Computed values

Within MS-B86bl, Y2ZrN3 (No. 164) (pressure: 12 GPa) is found to have a mean atomic volume of 12.9 Å³ per atom.

B1 MgSe was studied in hybrid DFT (HSE06), where its computed VBM–CBM gap equals 2.66 eV. In experiments on MgSe (zinc blende, F-43m), the band gap is 4.05 eV (300 K).

Within hybrid DFT (HSE06), CaPtMnSi2 (I-4m2) is found to have a wavenumber of the lowest-lying optical phonon at the Brillouin zone centre (negative if imaginary) of 117.1 cm⁻¹.

Within rMS-RPBEl, HfSi (No. 225) is found to have a computed VBM–CBM gap of 0.00 eV.

Within DFT (LDA), Ta2RhNiCu2Al2 (No. 115) is found to have a ΔEf of -0.36 eV/atom.

Within PET-OMat-S (machine-learned potential), half-Heusler MgPtSb (No. 216) (+0.5% isotropic strain within the (110) plane) (remark: without LO-TO splitting) is found to have a top zone-centre optical mode of 226 cm⁻¹.

Within DFT-PBEsol, TaRuCo (No. 194) (uniaxially strained by +3% along [0001], zero transverse strain) is found to have a wavenumber of the lowest-lying optical phonon at the Brillouin zone centre (negative if imaginary) of 88.16 cm⁻¹.

Pt2Pd2Mg (No. 71) was studied in DFT-PBEsol, where its ΔEf equals -0.36 eV/atom.

Within DFT (r2SCAN), EuLa2Ga3 (No. 123) is found to have a computed VBM–CBM gap of 0.00 eV.

Ca2CoNiN2 (No. 47) was studied in DFT (r2SCAN), where its unit cell dimension a equals 3.485 Å, its unit-cell parameter b equals 3.523 Å, its unit-cell edge length c equals 7.098 Å, its theoretical density equals 4.303 g/cc, its mean nearest-neighbour (NN) spacing equals 1.999 Å and its average distance from Ni to its 2 nearest neighbors equals 1.761 Å.

A-type Y2O3 (P-3m1) was studied in hybrid DFT (HSE06), where its mean atomic volume equals 13.5 Å³ per atom. When Y2O3 (Ia-3) is measured, the volume is 14.87 Å³/atom (diffraction).

Within HSE06+D3, Xe (No. 194) (pressure: 4.5 GPa) (remark: without LO-TO splitting) is found to have a top zone-centre optical mode of 94 cm⁻¹.

Within DFT-PBEsol, BaCaBiSbO6 (No. 146) is found to have a direction-averaged optical dielectric constant of 5.301, a n_avg (long-wavelength limit, mean over directions) of 2.302 and an extraordinary minus ordinary refractive index of -0.101.

MgAgI3 (No. 148) was studied in r2SCAN+D3(BJ), where its ΔEf equals -1.04 eV/atom.

SrMg2N2 (No. 164) (ε_[1-100] = +0.75%, uniaxial) was studied in hybrid DFT (HSE06), where its computed direct band gap equals 2.853 eV.

GdNiAs (P63/mmc) was studied in PBEsol+SOC, where its near-Fermi-level density of states (DOS, window half-width ≈ 0.2 eV) equals 0.370 states/eV per atom, its largest on-site spin moment equals 6.763 μB and its magnitude of the largest atomic orbital magnetic moment equals 0.041 μB.